Simulation summary

Ga2AlB3N2P4 [Cm, #8]
functional: PET-MAD-S 1.6 (machine-learned potential)
cell volume per atom: 13.1 Å³/atom

TaMo5 [Cmmm, #65]
functional: HSE
frequency of the lowest Γ-point optical mode (negative values denote imaginary frequencies): 163.1 1/cm

ordered Ga0.4Al0.6As [I-4m2, #119]
functional: OFR2
cell volume per atom: 22.6 Å³/atom

Ag2GeS3 [Cc, #9], biaxially strained by +1% in the (010) plane
functional: HSE03
calculated bandgap energy: 1.36 eV
experiment: unstrained Ag2GeS3 (Cmc21): band gap 2.04 eV (powder, UV-vis diffuse reflectance)

Pd2InF8 [C2/m, #12], uniaxially strained by -1% along [010]
functional: r²SCAN
cell volume per atom: 13.6 Å³/atom

Cu4AlGaS6 [Cm, #8], biaxially strained by +2.4% in the (001) plane
functional: HSE
cell volume per atom: 19.0 Å³/atom

calcite CaCO3, pressurized to 7.5 GPa
functional: GGA-PBEsol
C33: 108.1 GPa
C44: 42.65 GPa
Poisson's ratio νH in the Hill approximation: 0.364
polycrystalline longitudinal sound velocity: 7.356 km/s
transverse acoustic velocity vT in polycrystalline form: 3.400 km/s
Debye temperature from elastic constants: 509.1 K
experiment: CaCO3 (calcite, R-3c) at ambient pressure: C33 84.3 GPa (single crystal), C44 33.5 GPa, Poisson's ratio 0.31 (isotropic average), longitudinal speed of sound 6.64 km/s (isotropic polycrystal average), transverse speed of sound 3390 m/s (isotropic average, natural mineral), Debye temperature 494.5 K (single crystal, 298 K, from elastic constants, Hill average from single-crystal elastic constants, ultrasonic pulse)

Ba4P2S [Cmce]
functional: GGA-PBEsol
orientationally averaged effective hole mass (harmonic average): 0.457 m_0
Γ-point frequency of the computational cell's topmost phonon branch: 297.5 1/cm

MgZnSSe [R3m, #160], biaxially strained by +1.5% in the (10-10) plane
functional: HSEsol
calculated bandgap energy: 2.45 eV

PtPdSi [F-43m]
functional: GGA-PBEsol
ΔHf: -0.72 eV/atom

Cd2Sn3O8 [C2/m, #12]
functional: r²SCAN
remark: without LO-TO splitting
maximum zone-center phonon frequency (no LO-TO splitting): 654 1/cm

Co6Zn3Si2Ge [Cmmm]
functional: rMS-RPBEl
ΔHf: -0.27 eV/atom

wurtzite BAs
functional: GFN1-xTB (tight binding)
calculated bandgap energy: 2.00 eV
experiment: BAs (F-43m): band gap 1.8 eV (approximate value)

GaAl4N2P3 [I-4m2, #119], biaxially strained by -1.6% in the (001) plane
functional: r²SCAN
remark: without LO-TO splitting
maximum zone-center phonon frequency (no LO-TO splitting): 631 1/cm

Ta5Zr [Cmmm, #65]
functional: HSE
remark: without LO-TO splitting
maximum zone-center phonon frequency (no LO-TO splitting): 176 1/cm

Cu3SbS4 [P-43m, #215], uniaxially strained by -1.2% along [111]
functional: optB88-vdW
DOS within ~0.2 eV of EF: 0.390 states/eV per atom
ΔE vs. the undeformed cell: 0.633 meV atom⁻¹
axial stress under uniaxial loading (tensile positive): -0.818 GPa